{"formula": "monoclinic V₃Mn₃Sn₂", "sg": "Pm", "case": "P = 5 GPa", "xc": "PBEsol", "net magnetization [μB per atom]": 0.42}
{"formula": "Sr2MnGaO5", "sg": "Ima2", "xc": "r2SCAN", "largest atomic spin magnetic moment [μB]": 3.750, "experiment": "ordered moment 3.16 μB (for Mn, neutron powder diffraction)"}